DFT-r2SCAN gives tetragonal CoAuCu2In8 in I4/mmm, No. 139 a density of states N(E) averaged over approximately E_F ± 0.4 eV of 0.454 states/eV per atom.
PET-OMAD-S (machine-learned potential) predicts that GeAs2S2Te2 in Imm2 has a formation energy per atom of 0.01 eV atom⁻¹.
In the lab, PuB2 (P6/mmm) shows a volume of 11.57 Å³/atom (diffraction). PET-OMat-S (machine-learned potential) gives AlB2-type PuB2 in P6/mmm, No. 191 (remark: not the ground state) a volume of 11.4 Å³/atom.
SevenNet-0 (machine-learned potential) predicts that orthorhombic Mn2FeAl2B2 in Cmmm, No. 65 (remark: doubtful: it relaxed to a cell whose proportions differ from the given one's by over 8%) has a shear modulus (VRH average) of 95.41 GPa, a polycrystalline Young's modulus (Hill) of 249.4 GPa, a VRH Poisson's ratio of 0.307, a v_L (polycrystal) of 7.647 km s⁻¹, an aggregate shear-wave velocity V_S of 4.035 km s⁻¹ and a Debye characteristic temperature from elastic data of 628.3 K.
PET-OMat-S (machine-learned potential) predicts that tetragonal Zr2W3TiC6 in P4mm, No. 99 (+1% biaxial strain in the (100) plane) has a volume of 11.4 Å³/atom.
vdW-DF3-opt1 gives TaPd in R-3m a calculated energy gap of 0.00 eV.
DFT-r2SCAN gives orthorhombic ZrTi3Ge2 in Fmm2, No. 42 a density of states N(E) averaged over approximately E_F ± 0.2 eV of 0.486 states/eV per atom.
DFT-PBEsol predicts that monoclinic BaSrCo2Rh4In8 in P2/m, No. 10 has a Debye characteristic temperature from elastic data of 258.8 K.
DFT-r2SCAN predicts that hexagonal Fr3Bi in P6_3/mmc, No. 194 has a formation energy per atom of -0.43 eV atom⁻¹.
DFT-HSE06 predicts that orthorhombic Ba2CdAs2 in Ibam, No. 72 (+4.5% shear strain between [001] and [010]) has a calculated energy gap of 1.28 eV.
DFT-PBEsol predicts that rhombohedral ScInSe2 in R-3m, No. 166 (on the lattice of DyInSe2) has an elastic tensor component C44 of 22.14 GPa, a VRH Poisson's ratio of 0.225, a v_L (polycrystal) of 3.498 km s⁻¹, an aggregate shear-wave velocity V_S of 2.083 km s⁻¹ and a Debye characteristic temperature from elastic data of 229.3 K.
MACE-MPA-0 (machine-learned potential) predicts that orthorhombic Mn2C in Pnnm, No. 58 (+1.6% uniaxial strain along [010]) has a volume of 9.4 Å³/atom.
PBEsol+DMFT gives tetragonal GdNiSb2 in P4/nmm, No. 129 a highest long-lived on-site d-electron moment in the paramagnetic (PM) phase of 0.073 μ_B, a largest instantaneous d-shell moment m_inst of 0.953 μ_B and a mass enhancement factor of 1.179.
In the lab, unstrained Li3N (P6/mmm) shows a static permittivity of 10.5 (in the basal plane, infrared reflectivity). DFT-PBEsol predicts that α-Li3N (+2% biaxial strain in the (0001) plane, other dimensions held) (remark: doubtful) has a static ε_r of 11.8.
RPA@r²SCAN predicts that hexagonal TaP in P-6m2, No. 187 has a structural energy difference relative to the I41md form of 7.88 meV/atom.
DFT-HSE06 predicts that orthorhombic CdHgS2 in Pmc2_1, No. 26 has a theoretical density of 6.083 g/cm³ and an average nearest-neighbor distance of 2.551 Å.
HSEsol predicts that trigonal SrSnV2O8 in P-3m1, No. 164 (remark: doubtful: the cell's symmetry or starting geometry may have kept it from a lower structure) has a calculated energy gap of 4.73 eV.
HSE12s predicts that Co3Ni5 in P4/mmm (on the lattice of Co3Cu5) has a calculated energy gap of 0.00 eV.
DFT (LDA) gives monoclinic ZrTiTe4 in P2/m, No. 10 (+1% uniaxial strain along [001]) a volume of 26.9 Å³/atom.
DFT-r2SCAN predicts that tetragonal MoV2N in P4/nmm, No. 129 has a compression modulus of 264 GPa.
DFT-PBEsol predicts that ReWCr10 in P-1 (+3% biaxial strain in the (001) plane) has a volume of 12.3 Å³/atom.
DFT-HSE06 gives Pt3Co3Ni4 in P3m1 (on the lattice of Fe3Co3Ni4) a density of states N(E) averaged over approximately E_F ± 0.2 eV of 0.380 states/eV per atom, a degree of spin polarisation around E_F of -40.92 % and a maximum spin magnetic moment on a single atom of 1.993 μ_B.
DFT-PBEsol gives triclinic Zn2SnGeAsSb3 in P1, No. 1 (at 0.5 GPa) a calculated energy gap of 0.00 eV.
vdW-DF-cx predicts that rhombohedral SnSe2 in R-3m, No. 166 (+2% uniaxial strain along [11-20]) has a density of states N(E) averaged over approximately E_F ± 0.2 eV of 0.153 states/eV per atom, an average band velocity magnitude at E_F of 2.451 10⁵ m/s, an energy difference ΔE with respect to the unstrained lattice of 2.677 meV/atom and an axial stress under uniaxial loading (tensile positive) of 1.562 GPa.